Computed values

## NiAs-type CrTe [No. 194]
HSE06 results
computed VBM–CBM gap: 0.00 eV
observed: band gap = 0 eV (B8_1 (NiAs type), metallic, no gap)

## ordered Ta0.75Nb0.25SiC2 [No. 119], Si_Ta^{0} center (site 2 of 2), pure-element reservoirs, 32-atom supercell
PBEsol results
formation enthalpy: -0.89 eV

## ordered Hf0.5Zr0.25Ti0.25N [No. 10], V_Ti^{0} center, 32-atom simulation cell
PBEsol results
density of states within about 0.4 eV of the Fermi energy: 0.297 states/eV per atom

## (010) monoclinic HfO2 surface, 10.4 Å thick layer
HSE06@PBE results
computed minimum direct energy gap: 3.316 eV
observed: bulk HfO2 (monoclinic, P21/c): smallest direct gap = 5.61 eV (powder, 300 K, diffuse reflectance)

## AgIn [C2/m], (100) surface, 12.2 Å film
vdW-DF-C09 results
electron work function: 3.99 eV

## HAl5O8 [No. 186], Si_Al center (site 1 of 3), 1/10 substitution
r2SCAN results
remark: doubtful
largest atomic spin magnetic moment: 0.161 μB

## NbMoS4 [C2/m]
r2SCAN+rVV10 results
remark: doubtful
density of states within about 0.4 eV of the Fermi energy: 0.411 states/eV per atom

## TiPt3SSe7 [No. 6], Br_Se center (site 6 of 7), 7.14% Br doping
PBE+D3(BJ) results
remark: doubtful
density of states within about 0.4 eV of the Fermi energy: 0.315 states/eV per atom

## ordered Ta0.5Nb0.5As0.5P0.5 [No. 44]
PBEsol results
remark: doubtful: it includes the strain energy of another functional's geometry
formation energy from the elements: -0.85 eV atom⁻¹

## (11-20) HfNbC2 surface [No. 166], 6.4 Å thick layer
PBEsol results
density of states within about 0.2 eV of the Fermi energy: 0.436 states/eV per atom

## AlN, Si_N center, 1/18 substitution
PBEsol results
computed largest spacing between adjacent energy levels near the Fermi level: 1.564 eV
computed electronic gap between occupied and empty levels: 0.000 eV
observed: undoped AlN (2H, P63mc): band gap = 6.2 eV (300 K)

## Pt2Mo-type VNi2 [No. 71]
r2SCAN results
average volume per atom: 11.1 Å³/atom
observed: volume = 11.57 Å³/atom (diffraction)

## wurtzite AlP [P63mc], (11-20) surface, 3.9 Å film
r2SCAN results
CBM depth below vacuum: 3.66 eV

## Ti2PtNiGe2 [No. 160]
LDA results
computed minimum direct energy gap: 1.201 eV

## LaGaO3 [No. 74]
MACE-MPA-0 (machine-learned potential) results
formation energy from the elements: -2.84 eV atom⁻¹

## MoGeSi [No. 65]
optB88-vdW results
remark: doubtful: it includes the strain energy of another functional's geometry
formation energy from the elements: -0.13 eV atom⁻¹